With HSE06+D3(BJ), we obtain for a two-dimensional crystal of ZrTi$_{2}$Sn$_{2}$S$_{10}$ (space group C2/m) (layer count 1) a theoretical lowest direct band-gap energy E$_{dir}$ of 1.809 eV and a harmonic average of the effective mass of holes over crystal directions of 0.418 m₀.
Calculations on SrHOBr (space group C2/m) with HSE06 yield a theoretical lowest direct band-gap energy E$_{dir}$ of 5.686 eV.
Calculations on the (100) Ag$_{2}$CdSiS$_{4}$ surface (space group I$\bar{4}$2m) (13.8 Å thick) with PBEsol yield a theoretical lowest direct band-gap energy E$_{dir}$ of 0.992 eV. In experiments on bulk Ag2CdSiS4 (Pmn21), the band gap is 2.56 eV (powder, diffuse reflectance).
With HSE06, we obtain for the (11-20) surface of BeZn2Se2Te (space group P3m1) (6.0 Å film) a theoretical lowest direct band-gap energy E$_{dir}$ of 2.921 eV.
With r²SCAN, we obtain for the (001) facet of Rb$_{2}$SbF$_{5}$ (rubidium pentafluoroantimonate) (space group Cmcm) (10.2 Å thick) a theoretical lowest direct band-gap energy E$_{dir}$ of 5.042 eV.
With HISS, we obtain for CaMg5As4 (space group P-3m1) a theoretical lowest direct band-gap energy E$_{dir}$ of 2.373 eV and a harmonic average of the effective mass of holes over crystal directions of 0.263 m₀.
Calculations on the (100) Fr$_{2}$HgF$_{2}$Cl$_{2}$ surface (space group I4/mmm) (9.9 Å thick) with HSE06 yield a theoretical lowest direct band-gap energy E$_{dir}$ of 4.266 eV.
With r2SCAN+D4, we obtain for the (100) ordered Mg$_{0.25}$Zn$_{0.75}$O surface (space group I4/mmm) (8.5 Å thick) a theoretical lowest direct band-gap energy E$_{dir}$ of 2.142 eV. In experiments on Mg0.25Zn0.75O (alloy, P63mc), the band gap is 3.83 eV (film, optical absorption).
With LDA, we obtain for the (11$\bar{2}$0) CdAl$_{4}$As$_{4}$Se surface (space group R3m) (4.0 Å thick) a theoretical lowest direct band-gap energy E$_{dir}$ of 2.077 eV.
Calculations on the (110) facet of ZnV$_{2}$O$_{6}$ (zinc metavanadate) (space group Amm2) (3.7 Å thick) with HISS yield a theoretical lowest direct band-gap energy E$_{dir}$ of 5.008 eV. In the lab, bulk ZnV2O6 (C2/m) shows a smallest direct gap of 2.6 eV (powder, diffuse reflectance).
Calculations on the (11$\bar{2}$0) ordered Cd$_{0.25}$Zn$_{0.75}$S surface (space group R3m) (7.7 Å thick) with HSE06 yield a theoretical lowest direct band-gap energy E$_{dir}$ of 3.317 eV. As measured, Cd0.25Zn0.75S (alloy, P63mc) has a band gap of 3.2 eV (film, optical absorption).
With r2SCAN+rVV10, we obtain for the (110) Lu$_{2}$Zr$_{2}$O$_{7}$ surface (space group C2/m) (16.3 Å thick) a theoretical lowest direct band-gap energy E$_{dir}$ of 3.861 eV.